We ran DFT (PBEsol) on Sb<sub>2</sub>O<sub>2</sub>Se in Immm, no. 71 (pressure: 1 GPa) and found that its average volume per atom is 20.3 Å^3/atom.
When alpha-Zn<sub>2</sub>V<sub>2</sub>O<sub>7</sub> is calculated with DFT (PBEsol), the average volume per atom is 13.2 Å^3/atom. Measurements on Zn2V2O7 (C2/m) find a volume of 12.71 Å³/atom (diffraction).
We ran r2SCAN meta-GGA on Zr<sub>2</sub>Pt<sub>2</sub>S<sub>7</sub>Se in Cm, no. 8 (pressure: 4 GPa) and found that its average volume per atom is 20.1 Å^3/atom.
When stannite Cu<sub>2</sub>HgGeS<sub>4</sub> in I-42m, no. 121 (+1% (100) biaxial strain) is calculated with r2SCAN+D3(BJ)-ATM+SOC, the average volume per atom is 19.7 Å^3/atom. As measured, unstrained Cu2HgGeS4 (I-42m) has a volume of 19.84 Å³/atom (diffraction).
When Ti2Se3Te in P-6m2 is calculated with r2SCAN+D3(BJ), the average volume per atom is 23.3 Å^3/atom.
We ran r2SCAN meta-GGA on YNi<sub>2</sub>Mg<sub>3</sub> in P6/mmm, no. 191 and found that its average volume per atom is 18.5 Å^3/atom.
When ZrTa<sub>2</sub>Mo<sub>2</sub>C<sub>5</sub> in C2/m, no. 12 (+2% (100) biaxial strain) is calculated with DFT (PBEsol), the average volume per atom is 11.3 Å^3/atom.
We ran r2SCAN meta-GGA on CdCoO<sub>2</sub> in P4/nmm, no. 129 (remark: not the ground state) and found that its average volume per atom is 11.4 Å^3/atom.
When U<sub>4</sub>Te<sub>3</sub>O<sub>4</sub> in I4/mmm, no. 139 (+1.5% uniaxial strain parallel to [001]) is calculated with DFT (PBEsol), the average volume per atom is 19.0 Å^3/atom.
When Ta2In3 in P4/m is calculated with HISS, the average volume per atom is 19.7 Å^3/atom.
We ran DFT (PBEsol) on ScGaAl<sub>2</sub>N<sub>4</sub> in C2/m, no. 12 and found that its average volume per atom is 9.3 Å^3/atom.
We ran DFT (PBEsol) on rutile SnO<sub>2</sub> and found that its average volume per atom is 12.1 Å^3/atom. When it is measured, the volume is 11.91 Å³/atom (diffraction).